YIr2Si2 (P4/nmm): calculated and measured properties

### Band gap
| source | value | notes |
|---|---|---|
| revTPSS | 0.00 eV | calculated |
| GGA-PBEsol | 0.00 eV | calculated |
| r²SCAN | 0.00 eV | calculated |
| LDA | 0.00 eV | calculated |
| HSE | 0.00 eV | calculated |
| GGA-PBE | 0.00 eV | calculated |
| vdW-DF-C09 | 0.00 eV | calculated |
| r²SCAN+rVV10 | 0.00 eV | calculated |
| lab | 0 eV | a metal, no gap |

### Superconducting temperature
| source | value | notes |
|---|---|---|
| isotropic Eliashberg theory in r²SCAN | 1.9 K | calculated |
| anisotropic Eliashberg theory in r²SCAN | 2.1 K | calculated |
| lab | 2.52 K | by heat capacity, on a polycrystal |

### Volume
| source | value | notes |
|---|---|---|
| PET-OMat-S (machine-learned potential) | 16.83 Å³/atom | calculated |
| r²SCAN | 16.57 Å³/atom | calculated |
| r²SCAN+rVV10 | 16.47 Å³/atom | calculated |
| GGA-PBEsol | 16.35 Å³/atom | calculated |
| GGA-PBE | 16.82 Å³/atom | calculated |
| lab | 16.12 Å³/atom | 293 K, diffraction |